Computed values

Within r2SCAN meta-GGA, BaZnCu$_{2}$P$_{2}$ (P$\bar{3}$m1) (remark: without LO-TO splitting) is found to have a highest-frequency Γ mode without LO–TO splitting of 285 cm^-1.
Ta$_{2}$NbPtS$_{8}$ (Pmm2) was studied in HSE06+D3(BJ), where its lowest optical-branch frequency at the BZ center (negative for an imaginary mode) equals 21.99 cm^-1.
Within GW (G0W0 from r2SCAN), baddeleyite-type HfO$_{2}$ (sheared by +2.25% between the [001] and [010] axes) is found to have a calculated energy band gap of 5.84 eV. Measurements on unstrained HfO2 (P21/c) find a band gap of 5.9 eV.
WMoRuNi (Pmmm) was studied in r2SCAN meta-GGA, where its a-axis length equals 3.798 angstrom, its b-axis lattice constant equals 3.805 angstrom, its lattice constant c equals 3.820 angstrom, its density ρ equals 13.22 g cm⁻³ and its ⟨d$_{NN}$⟩ equals 2.688 angstrom.
Within DFT (PBEsol), CuZnGe (F-43m) is found to have a single-crystal elastic constant C44 of 40.63 GPa, a direction-averaged ω$_{p}$ of 8.142 eV, a direction-averaged resistivity scaling figure of merit (ρ$_{0λ}$) of 8.658 10⁻¹⁶ Ω m², a ν$_{H}$ of 0.362, a longitudinal wave speed c$_{L}$ in a polycrystal of 4.380 km s⁻¹ and a S-wave velocity of the polycrystalline material of 2.035 km s⁻¹.
Eu2Pd3 (Immm) was studied in r2SCAN meta-GGA, where its total magnetic moment per atom equals 2.79 μB/atom.
Within r2SCAN meta-GGA, Hf$_{4}$RhIn (P4/mmm) (+2.4% (001) biaxial strain, out-of-plane dimension fixed) (remark: without LO-TO splitting) is found to have a highest-frequency Γ mode without LO–TO splitting of 163 cm^-1.
Within DFT (PBEsol), TaNb3C2N2 (P3m1) is found to have a density of electronic states g(E) within roughly 0.2 eV on either side of the Fermi level of 0.500 states/eV per atom, a Voigt–Reuss–Hill shear modulus of 181.5 GPa, a polycrystalline Young's modulus (Hill) of 456.6 GPa, a single-crystal elastic constant C11 of 559.5 GPa, a single-crystal elastic constant C12 of 201.4 GPa and a single-crystal elastic constant C13 of 129.1 GPa.
Within HSE06 hybrid DFT, TaPt$_{3}$Zn$_{2}$ (P4/mmm) is found to have a lowest optical-branch frequency at the BZ center (negative for an imaginary mode) of 57.65 cm^-1.
La$_{2}$NiP$_{2}$ (I4/mmm) (+1.5% biaxial strain parallel to (100)) was studied in PBEsol+DMFT, where its long-time d-shell moment in the paramagnet (maximum over sites) equals 0.193 μ_B, its largest instantaneous d-shell magnetic moment equals 0.981 μ_B and its quasiparticle mass enhancement factor m*/m$_{b}$ equals 1.292.
Within MACE-MPA-0 (machine-learned potential), BaB$_{2}$GeO$_{6}$ (R$\bar{3}$) (-1.5% uniaxial deformation along [0001]) is found to have a strain-induced change in total energy of 0.576 meV atom⁻¹ and a uniaxial stress (+ tensile, − compressive) of -1.009 GPa.
Within DFT (PBEsol), Be4SiGe (R-3m) is found to have a calculated energy band gap of 0.00 eV.
CdHgZnS3 (Imm2) was studied in DFT-LDA, where its cell volume per atom equals 22.5 A^3/atom.
Within DFT-LDA, LiAuF4 (I4/mcm) is found to have a single-crystal elastic constant C44 of 24.71 GPa.
ordered Ba$_{0.5}$Ca$_{0.5}$NiSi (P4mm) was studied in HSE06 hybrid DFT, where its density of electronic states g(E) within roughly 0.2 eV on either side of the Fermi level equals 0.463 states/eV per atom, its Voigt–Reuss–Hill shear modulus equals 21.03 GPa, its polycrystalline Young's modulus (Hill) equals 50.94 GPa, its single-crystal elastic constant C11 equals 85.32 GPa, its single-crystal elastic constant C12 equals 8.37 GPa and its single-crystal elastic constant C13 equals 19.09 GPa.
alpha′-CoFe (-2% biaxial strain parallel to (111)) was studied in DFT (PBEsol) (remark: without LO-TO splitting), where its highest-frequency Γ mode without LO–TO splitting equals 273 cm^-1.